First-principles data

KNbO3 (P4mm) / GGA-PBEsol / volume per atom 12.8 Å³/atom [lab value: volume = 12.98 Å³/atom (diffraction)]
chalcopyrite ZnSnAs2 (I-42d), -1% biaxial strain in the (001) plane / DFT-LDA / volume per atom 24.0 Å³/atom [lab value: unstrained ZnSnAs2 (I-42d): volume = 25.04 Å³/atom (diffraction)]